Simulation summary

SCAN run on Co1 Fe1 Ni1 Pt1 [Pmmm] finished: magnetic moment per atom = 1.5 Bohr magnetons per atom; vs observed: Fe0.25Co0.25Ni0.25Pt0.25 (alloy, Fm-3m): saturation moment per atom = 1.464 μB (magnetization isotherm at 50 K)
GGA-PBEsol run on willemite-II Si₃N₄, -1% biaxial strain in the (001) plane finished: strain-induced change in total energy = 2.108 meV/atom, ⟨σ_∥⟩ (tension positive) = -3.499 GPa